Crystal, Symmetry, System, Functional, Remark, Highest optical phonon frequency at Γ [cm^-1], expt.
chalcopyrite copper thiogallate, -, -, r²SCAN, without LO-TO splitting, 361, "highest zone-centre phonon = 372 cm⁻¹ (chalcopyrite, Raman spectroscopy)"
CuS3Sr2, #71, lattice fixed to that of Ba2CuS3, HSE06, without LO-TO splitting, 265, -
AsGa2In2P3, #160, -, PBEsol, without LO-TO splitting, 360, -
Ge3S2Sn2Te3, #8, +0.5% uniaxial deformation along [100], HSE06, without LO-TO splitting, 255, -
BiF12MgSb, #1, -, PET-OMat-S+D3(BJ) (machine-learned potential), without LO-TO splitting, 672, -
Al2PtRhTi2, #187, -, PET-OMat-S (machine-learned potential), without LO-TO splitting, 328, -
Mo2Ta5, #166, -, EAM (force field), without LO-TO splitting, 207, -
carborundum, #44, under biaxial strain of -1.5% in the (001) plane, PBEsol, without LO-TO splitting, 952, "unstrained SiC (3C (zinc blende), F-43m): highest zone-centre phonon = 797.5 cm⁻¹ (292 K, FTIR reflectance)"
In2O3S3Si2, #1, "+2% strain along the [001] axis, no transverse cell relaxation", HSE06, without LO-TO splitting, 875, -
InLaMgZn, #216, -, PBEsol, without LO-TO splitting, 180, -
cobalt monoboride, #194, -, PBEsol, without LO-TO splitting, 771, -
BrI3Sn, #4, -, r²SCAN+D3(BJ), without LO-TO splitting, 254, -
Ga2STe, #186, at 4 GPa, PET-OMat-S+D3(BJ) (machine-learned potential), without LO-TO splitting, 325, -
Al4LaRhSi2, #123, -, PBEsol, without LO-TO splitting, 460, -
V2MoCr, Fm-3m, -, PBEsol, without LO-TO splitting, 309, -
Al2SSe, #10, -, r²SCAN, without LO-TO splitting, 479, -
Be2Br3I, #8, -, PET-MAD-S 1.6+D3(BJ) (machine-learned potential), without LO-TO splitting, 567, -
BaCaNi, P21/m, "+2% uniaxial strain along [100], other dimensions held", GAM, without LO-TO splitting, 169, -
Cs4S5Se, #8, lattice fixed to that of Fr4SeS5, r²SCAN, without LO-TO splitting, 459, -
Sc2SbTe, P4/mmm, -, PBEsol, without LO-TO splitting, 223, -
HfPtS8Sn2, #12, -, r²SCAN, without LO-TO splitting, 341, -
D019 Fe3Ga, -, +1.6% uniaxial deformation along [0001], PET-OMat-S (machine-learned potential), without LO-TO splitting, 283, -
KLaRbTe4Y, #10, under biaxial strain of -0.8% in the (001) plane, PBEsol, without LO-TO splitting, 166, -
TiVW2, #123, -, PBEsol, without LO-TO splitting, 299, -